DFT results

Calculations on C1 Gd1 Ru2 Si1 [#63] with DFT-r2SCAN yield an atomic volume of 15.1 Å³/atom. In experiments on it, the volume is 15.17 Å³/atom (293 K, diffraction). With PBE perturbation theory, we obtain for Zn ZIF with H at position 2 and Br at 4 and 5 a refraction index of 1.486. With DFT-r2SCAN, we obtain for HAsO₂ (metaarsenous acid) [#45] a formation enthalpy of -1.15 eV per atom. With DFT-r2SCAN, we obtain for Cu1 Sb2 Se4 Tl1 [#160] a magnetic moment of 0.00 Bohr magnetons per atom. With r2SCAN+rVV10, we obtain for the (21-31) surface of H2 Ir2 Th1 [#191] a work function Φ of 3.87 eV. With DFT-PBE, we obtain for Nb2 Sb4 Ta3 [#8] a formation enthalpy of -0.23 eV per atom. With r2SCAN+rVV10, we obtain for CuAu-ordered Ga2AsP [P-4m2] a formation enthalpy of -0.47 eV per atom. Calculations on the (105) surface of N2 Sb1 Th2 [#139] with DFT-r2SCAN yield a surface energy γ of 1.01 J/m². Calculations on Tl₂SnCl₆ (thallium hexachlorostannate) [#225] with r2SCAN+rVV10 yield a ρ_calc of 5.11 g/cm3, a ΔE vs. competing phases of -81 meV per atom and a cohesive energy of 3.09 eV per atom. Calculations on CdSnCl6 [R-3] with TASK yield a calculated TASK band gap indirectness (E_dir − Eg) of 0.05 eV. With DFT-r2SCAN, we obtain for RbCuCl2 [R-3m] an optical dielectric constant calculated with r2SCAN of 2.19. Calculations on the (001) surface of PrCo2Ge2 [I4/mmm] with DFT-r2SCAN (remark: on the Pr side of (001), nearest to Pr) yield an energy of dissociatively adsorbed CH₄ with adjacent fragments, using the r²SCAN functional of 0.28 eV. With DFT-r2SCAN, we obtain for Ca2CuSi [Amm2] a formation enthalpy of -0.36 eV per atom. With HSE (33% exact exchange) defect energies in mass action, we obtain for 5% CdTe-alloyed ZnTe:P (N_P = 10^19.3 cm⁻³, T_growth = 1000 °C, anion share = 0.4) (remark: in holes, at the solubility limit) a doping limit in cm⁻³ (log10) of 19.38. With r2SCAN+D4, we obtain for HgCd2Cl6 [P-1] an atomic volume of 25.7 Å³/atom. With DFT-r2SCAN, we obtain for Si: silicon with 1 As and 1 B added, and 1 Si removed, in charge state +1, structure 530ccc an energy difference ΔE with respect to the starting configuration of -0.98 eV.